Simulation summary

With r2SCAN meta-GGA, we obtain for Fe₂Ni₅ (space group C2/m) a magnetic moment per atom of 1.30 μB per atom.

With DFT-LDA, we obtain for CeGa₂ (space group P6/mmm) a magnetic moment per atom of 0.18 μB per atom. As measured, it has a saturation moment per atom of 0.4667 μB.

Calculations on W2Mo2Co (space group Cm) with BEEF-vdW yield a magnetic moment per atom of 0.37 μB per atom.

With r2SCAN+rVV10, we obtain for the (10-10) surface plane of IrNi (space group R-3m) (3.8 Å film) a magnetic moment per atom of 0.93 μB per atom.

With HSE06 hybrid DFT, we obtain for the (11-20) surface of FeCo2Ni (space group R3m) (6.2 Å film) (remark: doubtful: the run may have ended in a false, metastable or unconverged electronic or spin state) a magnetic moment per atom of 1.93 μB per atom.

Calculations on the (001) surface plane of CuZn₂P₂O₈ (space group P-1) (12.3 Å film) with BEEF-vdW yield a magnetic moment per atom of 0.08 μB per atom.

Calculations on Fe₃Co₅ (space group I4/mmm) with AM05 yield a magnetic moment per atom of 1.94 μB per atom.

With HSE06 hybrid DFT, we obtain for Ca₆VS₈ (space group Fm-3m) a magnetic moment per atom of 0.07 μB per atom.

With HSE12s, we obtain for the (100) surface plane of Gd₂CoAl₄Ge₂ (space group I4/mmm) (4.1 Å film) a magnetic moment per atom of 1.83 μB per atom.

With BEEF-vdW, we obtain for TaVPd₁₀ (space group C2/m) a magnetic moment per atom of 0.13 μB per atom.

Calculations on the (110) surface of MnAuAg (space group I4mm) (9.4 Å film) with r2SCAN meta-GGA yield a magnetic moment per atom of 1.49 μB per atom.

With r2SCAN meta-GGA, we obtain for the (100) surface plane of NiBiO₄ (space group I4₁md) (10.0 Å film) a magnetic moment per atom of 0.17 μB per atom.

With r2SCAN meta-GGA, we obtain for the (110) surface plane of MgNbCo₂ (space group P4/mmm) (4.3 Å film) a magnetic moment per atom of 0.29 μB per atom.

Calculations on the (001) surface of GdVO4 (space group I41/a) (11.3 Å film) with DFT (PBEsol) yield a magnetic moment per atom of 1.17 μB per atom.

Calculations on TaCrP (space group P-62m) with HSE06 hybrid DFT yield a magnetic moment per atom of 0.00 μB per atom.

Calculations on CrFe₃Ir₄ (space group I4/mmm) with BEEF-vdW yield a magnetic moment per atom of 0.65 μB per atom.

Calculations on the (101) surface plane of CaCo₂Sb₂ (space group I4/mmm) (11.8 Å film) with DFT (PBEsol) (remark: doubtful) yield a magnetic moment per atom of 0.07 μB per atom.

Calculations on the (110) surface plane of Hf₃Mn₂Ag (space group P4/mmm) (4.4 Å film) with r2SCAN meta-GGA yield a magnetic moment per atom of 0.61 μB per atom.

With r2SCAN+rVV10, we obtain for the (10-10) surface of Co3AuSn2 (space group P-3m1) (14.9 Å film) a magnetic moment per atom of 0.68 μB per atom.

With PBEsol+U, we obtain for the (11-20) surface plane of Ta₂VO₆ (space group P-31m) (10.3 Å film) a magnetic moment per atom of 0.33 μB per atom.

Calculations on the (010) surface plane of HfVO₄ (space group P2/c) (10.2 Å film) with DFT (PBEsol) yield a magnetic moment per atom of 0.17 μB per atom.

Calculations on Pt₂Co₃Cu₃ (space group C222) with rev-vdW-DF2 yield a magnetic moment per atom of 0.71 μB per atom.

Calculations on the (11-20) surface of LiCrSe2 (space group R-3m) (3.7 Å film) with PBEsol+U+SOC yield a magnetic moment per atom of 0.75 μB per atom.

With DFT (PBEsol), we obtain for RhCoNiAl₃ (space group P3m1) a magnetic moment per atom of 0.10 μB per atom.

Calculations on the (001) surface plane of NiAu (space group P4/nmm) (13.9 Å film) with HSE06 hybrid DFT yield a magnetic moment per atom of 0.38 μB per atom.

Calculations on the (100) surface plane of Co₅Pt₄Ni₄ (space group I4/m) (9.2 Å film) with r2SCAN meta-GGA yield a magnetic moment per atom of 1.14 μB per atom.

With DFT (PBEsol), we obtain for TmSeO₃Cl (space group Pnma) a magnetic moment per atom of 0.33 μB per atom.

With r2SCAN+rVV10, we obtain for a two-dimensional (2D) nanosheet of CdMn₂Br₆ (space group C2/m) (1 layer) a magnetic moment per atom of 1.11 μB per atom.

Calculations on the (11-20) surface plane of RuNiCu₂ (space group R3m) (6.4 Å film) with HSE06 hybrid DFT (remark: doubtful: the cells may be in different spin or electronic states, so their differences needn't come from the stated change) yield a magnetic moment per atom of 0.52 μB per atom.

Calculations on CsCl-type NpAs (space group Pm-3m) with OFR2 yield a magnetic moment per atom of 1.96 μB per atom.

With rev-vdW-DF2, we obtain for a sheet of α-TiCl3 (space group R-3) (2 layers) a magnetic moment per atom of 0.25 μB per atom.

Calculations on CoRhNi6Cu6 (space group Pm) with r2SCAN-L yield a magnetic moment per atom of 0.41 μB per atom.